Simulation summary

compound; space group; system; theory; remark; result; lab value
La₂Pd₄Zn₃Ge₃; P6/mmm, no. 191; -; r2SCAN; -; N(E) within ~0.4 eV of E_F 0.403 states/eV per atom; -
In3NPAs; P3m1; -; PBE; -; N(E) within ~0.4 eV of E_F 0.113 states/eV per atom; -
KCd₁₃; Fm3̄c, no. 226; cadmium-site magnesium (Mg(Cd)) (12-fold site), 1 in 26; PBE; doubtful: the k-mesh, or the interpolation on it, may be too coarse; N(E) within ~0.4 eV of E_F 0.231 states/eV per atom; -
alpha-Zr; P63/mmc; -; SCAN; -; N(E) within ~0.4 eV of E_F 0.988 states/eV per atom; -
cobalt(II,III) sulfide; Fd3̄m, no. 227; cobalt-site manganese (Mn(Co)) (6-fold site), 16.7% Mn; RPBE; doubtful; "N(E) within ~0.4 eV of E_F 0.654 states/eV per atom; electron spin polarization in an energy window around E_F 2.94 %; net spin magnetisation per cell 2.013 μB; maximum spin magnetic moment on a single atom 2.838 μB"; -
Hf₃N₂; C2/m, no. 12; -; rSCAN; -; N(E) within ~0.4 eV of E_F 0.291 states/eV per atom; -
SnSi₃GeC₃; Cm, no. 8; -; PBEsol; -; N(E) within ~0.4 eV of E_F 0.069 states/eV per atom; -
NbMo₃S₈; P6̄m2, no. 187; neutral molybdenum vacancy (V(Mo)) (site 1 of 2), 36-atom cell; optB88-vdW; doubtful; N(E) within ~0.4 eV of E_F 0.413 states/eV per atom; -
Ti6CN5; P-1; neutral N vacancy (site 3 of 3), 24-atom cell; r2SCAN+D3(BJ)-ATM; -; N(E) within ~0.4 eV of E_F 0.378 states/eV per atom; -
CoPtSi₂; Pmn2₁, no. 31; platinum-site silver (Ag(Pt)), 1 in 8; PBEsol; -; N(E) within ~0.4 eV of E_F 0.272 states/eV per atom; -
tungsten mononitride; P6₃mc, no. 186; (101̄0) surface plane, 10.1 Å film; optB86b-vdW; -; N(E) within ~0.4 eV of E_F 0.619 states/eV per atom; -
CaCo₂As₂; I4/mmm, no. 139; -; PBEsol; -; "N(E) within ~0.4 eV of E_F 0.650 states/eV per atom; electron spin polarization in an energy window around E_F 8.62 %; maximum spin magnetic moment on a single atom 0.597 μB"; ordered moment = 0.37 μB (for Co, 10 K, saturation magnetisation)
OsFeSb₃As; Pm, no. 6; -; PBE; -; N(E) within ~0.4 eV of E_F 0.404 states/eV per atom; -
WMoCuAl₅; P4/mmm, no. 123; aluminum-site germanium (Ge(Al)) (next to 6 Al, 2 Cu, 2 Mo and 2 W), 20% Ge; SCAN; doubtful; N(E) within ~0.4 eV of E_F 0.364 states/eV per atom; -
tungsten silicide; Immm, no. 71; neutral carbon at an interstitial site (Cᵢ), under -0.5% of biaxial strain in the (100) plane, 27-atom cell; PBEsol; -; N(E) within ~0.4 eV of E_F 0.160 states/eV per atom; -
fcc elemental magnesium; -; neutral oxygen at an interstitial site (Oᵢ), 27-atom cell; LAK; -; N(E) within ~0.4 eV of E_F 0.424 states/eV per atom; -
ZrRuNiSi₂; I4̄m2, no. 119; -; PBE; -; N(E) within ~0.4 eV of E_F 0.505 states/eV per atom; -
ordered Ge₀.₅SiSn₀.₅C; P3m1, no. 156; neutral tin vacancy (V(Sn)), 24-atom cell; LDA; -; N(E) within ~0.4 eV of E_F 0.249 states/eV per atom; -
Ni; Fm-3m; Zn substituting for Ni, 12.5% Zn; PBE; -; "N(E) within ~0.4 eV of E_F 1.221 states/eV per atom; electron spin polarization in an energy window around E_F -43.70 %; net spin magnetisation per cell 3.09 μB; maximum spin magnetic moment on a single atom 0.497 μB"; -
NbWSe₄; P6̄m2, no. 187; tungsten-site vanadium, 1 in 4; LDA; doubtful; N(E) within ~0.4 eV of E_F 0.529 states/eV per atom; -
TiTaCN; R3m; S substituting for C, 1 in 7; PBEsol; -; N(E) within ~0.4 eV of E_F 0.382 states/eV per atom; -
rocksalt zirconium(IV) carbide; Fm3̄m, no. 225; -; LDA (VWN); -; N(E) within ~0.4 eV of E_F 0.160 states/eV per atom; -
TiTaNbC₃; P2/m, no. 10; neutral titanium vacancy (V(Ti)), 24-atom cell; optB88-vdW; -; N(E) within ~0.4 eV of E_F 0.281 states/eV per atom; -
TaNbN2; Pmm2; Se substituting for N (site 2 of 4), 1 in 12; r2SCAN+rVV10; -; N(E) within ~0.4 eV of E_F 0.107 states/eV per atom; -
indium metal; P6₃/mmc, no. 194; substitutional tin (Sn(In)) (site 2 of 2), 25% Sn; PBE+D3(BJ); -; N(E) within ~0.4 eV of E_F 0.461 states/eV per atom; -
CuRh₂S₄; I4₁/amd, no. 141; neutral sulfur vacancy (V(S)), 28-atom cell; PBE; -; N(E) within ~0.4 eV of E_F 0.468 states/eV per atom; -
YTaW₄; F4̄3m, no. 216; -; LDA; -; N(E) within ~0.4 eV of E_F 0.483 states/eV per atom; -
ZrNbN₂; P6̄m2, no. 187; nitrogen-site carbon (C(N)), 1 in 18; PBE; -; N(E) within ~0.4 eV of E_F 0.393 states/eV per atom; -
Ga2NP; R3m; neutral H interstitial, 28-atom cell; MS2; doubtful; N(E) within ~0.4 eV of E_F 0.088 states/eV per atom; -
C15 CaPd₂; -; palladium-site cadmium (Cd(Pd)), 1 in 16; PBE; -; N(E) within ~0.4 eV of E_F 0.498 states/eV per atom; -
LaZn3PbSi; P63/mmc; -; PBEsol; doubtful; N(E) within ~0.4 eV of E_F 0.449 states/eV per atom; -
NiSbSe4; P2/m; -; PBEsol; -; N(E) within ~0.4 eV of E_F 0.478 states/eV per atom; -